* BaBeHSb (space group P3m1, trigonal): PET-OMat-S (machine-learned potential) bulk modulus B 45 GPa
* magnesium platinum zinc silicide Mg3Pt2ZnSi2 (space group P3m1, trigonal): HSE06 hybrid DFT DOS near E_F (about ±0.2 eV) 0.195 states/eV per atom
* VPb2Br6 (space group C2/m), on the lattice of VPb2I6: rMS-RPBEl net magnetization 0.33 μ_B/atom
* α-copper indium diselenide: r2SCAN0 theoretical E_gap 1.77 eV [observed: band gap 0.98 eV (chalcopyrite)]
* Bi3Ga5PSb (space group Imm2, orthorhombic): WC theoretical E_gap 0.00 eV
* Mg-Pt-Au-Ga compound Mg4Pt3AuGa2 (space group C2, monoclinic): r2SCAN+rVV10 theoretical E_gap 0.00 eV
* Heusler Ni2SnZr: DFT (PBEsol) cell volume per atom 15.1 A^3/atom [observed: volume 15.38 Å³/atom (diffraction)]
* Au2CuPS4 (space group I-4, tetragonal): optB88-vdW (remark: doubtful: the gap is so narrow that the bands may be inverted) electron band mass 0.09 m_0
* iron iridium silicide FeIrSi2 (space group P4/mmm, tetragonal): MACE-MPA-0 (machine-learned potential) (remark: doubtful: it relaxed to a cell whose proportions differ from the given one's by over 8%) bulk modulus B 300 GPa
* potassium sodium zinc phosphide KNaZn2P2 (space group P4mm, tetragonal): r2SCAN meta-GGA a 4.088 Å, c-axis lattice parameter 7.591 Å, mass density 3.336 g/cm^3, nearest-neighbor distance averaged over all atoms 2.691 Å, average distance from Zn to its 4 nearest neighbors 2.495 Å
* rubidium copper iodide Rb3CuI2 (space group Immm, orthorhombic), +0.5% biaxial strain in the (001) plane: HSE06 hybrid DFT theoretical E_gap 2.67 eV
* Pb5SSe3Te (space group R3m, rhombohedral): N12 (remark: doubtful) directionally averaged hole effective mass (harmonic mean) 0.146 m_0